Calculated properties

Formula	Symmetry	Case	Theory	Remark	Result	experiment
ordered Al0.6Ga0.4P0.2As0.8	R3m, No. 160	-	PBE+D3(BJ)	-	mean electron effective mass 0.08 m_e	-
AlWCo4	F-43m	-	DFT-r2SCAN	-	net magnetic moment 0.84 μB/atom	-
zinc-blende ZnS	F-43m	+0.8% uniaxial strain along [111]	WC	-	calculated band gap 2.00 eV	unstrained ZnS (β, F-43m): band gap 3.6 eV (0 K)
AgAu3	Pm-3m, No. 221	in the unit cell of CuAu3	EAM (force field)	-	lowest optical phonon at the zone centre (negative if imaginary) 100.8 cm⁻¹	-
YNbO4	Cmmm, No. 65	at p = 12 GPa	GW (G0W0 from LDA)	-	calculated band gap 3.92 eV	YNbO4 (C2/c) at ambient pressure: band gap 4.1 eV
baddeleyite-type TiO2	P21/c	-	DFT-PBEsol	-	volume 9.6 Å³/atom	volume 8.68 Å³/atom (diffraction)
Zr3CN2	C2/m, No. 12	-	MACE-MPA-0 (machine-learned potential)	without LO-TO splitting	highest zone-center phonon frequency 538 cm-1	-
Ti2NBr	P-6m2, No. 187	biaxially strained by -1% in the (0001) plane	DFT-PBEsol	without LO-TO splitting	highest zone-center phonon frequency 456 cm-1	-
WTe2	-	freestanding sheet, in-plane strain: +3%, biaxial	DFT-PBEsol	-	electron affinity 3.98 eV	-
HfPdS4	P2/m, No. 10	-	rVV10	-	shear modulus (Hill average) 21.39 GPa; Young's modulus (Hill average) 54.65 GPa; Poisson's ratio (Hill average) 0.277	-
ordered In0.5Ga0.5P	P3m1, No. 156	-	DFT (LDA)	-	lowest optical phonon at the zone centre (negative if imaginary) 45.72 cm⁻¹	-
CuAlAsCl	R3m, No. 160	biaxially strained by -1.2% in the (0001) plane	HSE03	-	calculated smallest direct gap 1.990 eV	-
ordered W0.5Mo0.5S0.5Te1.5	P3m1, No. 156	uniaxial strain ∥ [1-100]: -2.4%	rVV10	doubtful: the gap is so narrow that the bands may be inverted	hole mass (harmonic mean over directions) 1.247 m_e	-
Sc2Mn2N3Cl3	P-6m2, No. 187	-	DFT (LDA)	-	density of states within about 0.2 eV of the Fermi level 0.189 states/eV per atom; spin polarisation near the Fermi level 70.72 %; largest spin moment on one atom 3.869 μB	-
CuBiF4	Cmmm, No. 65	-	DFT-PBE	doubtful	density of states within about 0.2 eV of the Fermi level 0.393 states/eV per atom	-
ordered Cd0.4Hg0.2Zn0.4S	Cm, No. 8	uniaxial strain ∥ [010]: +0.5%	DFT-PBE	-	volume 23.7 Å³/atom	-
Pt3Ni	Pm-3m	on the lattice of Fe3Ni	DFT-PBE	-	mean distance to the nearest neighbour 2.542 Å; mean distance from the Pt site to its 12 nearest neighbours 2.542 Å	-
K2S	Fm-3m, No. 225	-	DFT-PBE	-	lattice constant a 7.467 Å; density 1.759 g/cm³; mean distance to the nearest neighbour 3.233 Å	a = 7.39 Å (fluorite, X-ray diffraction), density 1805 kg/m³ (287 K)
W2MoVS8	Pmm2	+1% uniaxial strain along [001]	PBE+D3(BJ)	-	lattice constant a 3.144 Å; lattice constant b 11.87 Å; lattice constant c 5.518 Å; density 6.219 g/cm³; mean distance to the nearest neighbour 2.380 Å; shortest distance from Mo to its first shell of neighbours 2.389 Å	-
TaSnTe4	P2/m, No. 10	-	r2SCAN+rVV10	-	density of states within about 0.2 eV of the Fermi level 0.366 states/eV per atom	-
Ta	Im-3m, No. 229	at p = 10 GPa	DFT-PBEsol	-	density of states within about 0.2 eV of the Fermi level 1.286 states/eV per atom; mean Fermi velocity 6.257 10⁵ m/s; Drude plasma energy (mean over directions) 9.261 eV; resistivity times mean free path, ρλ (mean over directions) 4.057 10⁻¹⁶ Ω m²	Ta (Im-3m) at ambient pressure: plasma energy 7.2 eV (295 K, Drude fit)
FeB-type TiSi	-	uniaxial strain ∥ [001]: +2%	MACE-MPA-0 (machine-learned potential)	-	volume 14.9 Å³/atom	-
WGe	P-6m2, No. 187	-	DFT-r2SCAN	-	elastic constant C13 192.4 GPa; elastic constant C33 388.7 GPa; elastic constant C44 199.0 GPa; Poisson's ratio (Hill average) 0.275; longitudinal speed of sound in a polycrystal 5.189 km/s; transverse speed of sound in a polycrystal 2.890 km/s	-
3C-SiC	F-43m	-	PBE+D3(BJ)	-	volume 10.2 Å³/atom	volume 10.35 Å³/atom (diffraction)